{"compound": "gamma-Ca2SiO4", "space_group": "Pnma", "method": "GGA-PBEsol", "calculated bandgap [eV]": 4.26}
{"compound": "CaAuSb", "space_group": "P63mc", "system": "-2.4% uniaxial strain parallel to [1-100]", "method": "revTPSS", "density of states within about 0.2 eV of the Fermi energy [states/eV per atom]": 0.118}
{"compound": "Ge4S3Se3Te2", "space_group": "P3m1", "method": "v2-sregTM", "calculated bandgap [eV]": 0.00}
{"compound": "ordered Ba0.5Sr0.5Te", "space_group": "R3m", "method": "B3LYP", "calculated bandgap [eV]": 2.92}
{"compound": "ordered In0.2Ga0.8P", "space_group": "I-4", "method": "GGA-PBEsol", "cell volume per atom [A^3/atom]": 21.1}
{"compound": "RuO2", "space_group": "P42/mnm", "system": "+1.5% uniaxial strain along [100]", "method": "mBEEF", "calculated bandgap [eV]": 0.00, "experimental value": "unstrained RuO2 (rutile, P42/mnm): band gap = 0 eV (metallic, no gap)"}
{"compound": "LiSc2O3H", "space_group": "Immm", "method": "MACE-MPA-0 (machine-learned potential)", "remark": "without LO-TO splitting", "highest phonon wavenumber at q = 0 (without LO–TO splitting) [1/cm]": 1897}
{"compound": "Co2AlGe2", "space_group": "P-3m1", "system": "under biaxial strain of -2% in the (0001) plane", "method": "HSE", "cell volume per atom [A^3/atom]": 12.7}
{"compound": "SrCaPt2Ga", "space_group": "Imm2", "system": "under biaxial strain of -1% in the (010) plane", "method": "GGA-PBEsol", "cell volume per atom [A^3/atom]": 21.6}
{"compound": "magnesium scandium selenide spinel", "method": "HSE", "calculated bandgap [eV]": 2.04, "experimental value": "optical gap = 2.3 eV (a weak edge, below a stronger one near 2.8 eV, at 295 K, from a Tauc plot of absorption, on a powder)"}
{"compound": "K2NaLiSSe", "space_group": "Pmm2", "method": "PET-MAD-S 1.6+D3(BJ) (machine-learned potential)", "E_f [eV per atom]": -1.41}
{"compound": "NaLiSn2Br6", "space_group": "R3", "method": "GGA-PBEsol", "electron effective mass m* [mₑ]": 0.81}
{"compound": "Ta2Nb3VC3", "space_group": "P3m1", "method": "HSE", "E_f [eV per atom]": -0.67}
{"compound": "SnSi3CGe3", "space_group": "Pm", "method": "r²SCAN", "D_calc [g/cm3]": 4.462, "mean nearest-neighbor separation [Å]": 2.208, "a-axis lattice constant [Å]": 6.669, "b-axis lattice constant [Å]": 3.818, "cell parameter along the c axis [Å]": 6.720, "cell angle beta (conventional cell) [°]": 109.7}
{"compound": "CaAgGaAl2", "space_group": "I4mm", "method": "GGA-PBEsol", "density of states within about 0.2 eV of the Fermi energy [states/eV per atom]": 0.347, "direction-averaged Drude plasma frequency [eV]": 5.304, "intraband plasma energy for polarisation parallel to the basal plane [eV]": 5.387, "bare c-axis plasma frequency ωp,c [eV]": 5.135, "direction-averaged ρλ [10⁻¹⁶ Ω m²]": 14.15, "basal-plane ρλ [10⁻¹⁶ Ω m²]": 14.26}
{"compound": "Mg2LaCdP3", "space_group": "P63/mmc", "system": "constrained to the Mg2LaZnP3 lattice", "method": "HSE", "remark": "without LO-TO splitting", "highest phonon wavenumber at q = 0 (without LO–TO splitting) [1/cm]": 412}